PET-OMAD-S (machine-learned potential) gives AlIn3P3As (Pm) a Debye temperature (elastic) of 296.2 K.
r2SCAN+rVV10 gives C2N2NiSe2 (C2/m) an average volume per atom of 17 A^3/atom.
r2SCAN+D3(BJ) gives HfSeTe (P-3m1) a min. optical phonon freq. at Γ (imag. as negative) of 20.05 1/cm.
r2SCAN predicts that Ag2Pd3PtS6 (P-3m1) (remark: doubtful) has an effective mass of electrons of 0.27 m0.
PET-OMat-S (machine-learned potential) gives C4SiTaTi2 (P3m1) (4.5 GPa) (remark: without LO-TO splitting) a highest-frequency Γ mode without LO–TO splitting of 761 1/cm.
PBEsol predicts that Ge2PV6 (P-62m) has an incompressibility of 197 GPa.
PBEsol gives Mg5PdAl (P4/mmm) an average volume per atom of 20 A^3/atom.
vdW-DF3-opt2 predicts that Ag3CaGa2 (Cmmm) has an electronic DOS in a window of about ±0.4 eV centered on the Fermi energy of 0.369 states/eV per atom.
PBEsol gives rock-salt ScSe (biaxially strained by +0.75% in the (110) plane) (remark: without LO-TO splitting) a highest-frequency Γ mode without LO–TO splitting of 246 1/cm.
r2SCAN predicts that CuPt3 (P4/mmm) (remark: doubtful) has an intrinsic resistivity at 300 K of 13 μΩ cm.
r2SCAN+D3(BJ)-ATM gives laitakarite (Bi4Se3) (-4.5% uniaxial strain parallel to [1-100]) an energy relative to the unstrained structure of 8.554 meV per atom and a uniaxial stress (tension positive) of -1.986 GPa.
r2SCAN predicts that ScInW2O8 (P-3m1) (at 2 GPa) has a lattice constant a of 5.792 Å, a unit-cell edge length c of 7.070 Å, a density of 5.300 g/cm³, a mean nearest-neighbor separation of 1.880 Å, a d_min(O–first shell) of 1.739 Å and a longest center-to-vertex distance in the O coordination polyhedron of 1.786 Å.
r2SCAN predicts that AlAs2LaNi2 (P-3m1) has an electronic DOS in a window of about ±0.2 eV centered on the Fermi energy of 0.107 states/eV per atom, a basal-plane Drude plasma energy ħω_p of 1.421 eV, a Drude ħω_p (c-axis component) of 1.855 eV, a ρ × λ (directional average) of 86.35 10⁻¹⁶ Ω m², a resistivity–mean free path product in the basal plane of 104.3 10⁻¹⁶ Ω m² and a c-axis resistivity–mean free path product of 64.21 10⁻¹⁶ Ω m².
In the lab, SnTi2 (P63/mmc) shows a volume of 17.81 Å³/atom (diffraction). r2SCAN predicts that SnTi2 (P63/mmc) has an average volume per atom of 18 A^3/atom.
r2SCAN predicts that CoRh2Zn (P4/mmm) has a magnetic moment per atom of 0.9 μB per atom.
Experimentally, CaCuIn2 (Cmcm) at ambient pressure has a volume of 22.09 Å³/atom (diffraction). PET-OMat-S (machine-learned potential) gives CaCuIn2 (Cmcm) (0.5 GPa) an average volume per atom of 22 A^3/atom.
SG4 predicts that W4AlGa (Cmmm) has a ΔE_mix vs. I4/mmm W2Al and I4/mmm W2Ga of 2.278 meV per atom.
PET-OMat-S (machine-learned potential) gives MgPt2Sc2 (Immm) (remark: without LO-TO splitting) a highest-frequency Γ mode without LO–TO splitting of 342 1/cm.
PBEsol+SOC gives BeHg4Te5 (I-4) (remark: doubtful: it includes the strain energy of another functional's geometry) an E_f of -0.2 eV/atom.
PET-MAD-S 1.6 (machine-learned potential) predicts that MgO4Sr (C2) has an incompressibility of 95 GPa.
SevenNet-0 (machine-learned potential) gives In3N2P (P3m1) (+3% uniaxial deformation along [11-20], cell otherwise fixed) (remark: without LO-TO splitting) a highest-frequency Γ mode without LO–TO splitting of 467 1/cm.
r2SCAN gives Cd2HgSe5Zn2 (R3m) an E_f of -0.7 eV/atom.
GFN1-xTB (tight binding) predicts that GeSi3 (P-4m2) (shear strain of +3% between the [100] and [001] directions) has an energy relative to the unstrained structure of 3.331 meV per atom and a σ_shear of 1.569 GPa.
AM05 predicts that C2Nb2Ti (Immm) has an electronic DOS in a window of about ±0.2 eV centered on the Fermi energy of 0.473 states/eV per atom.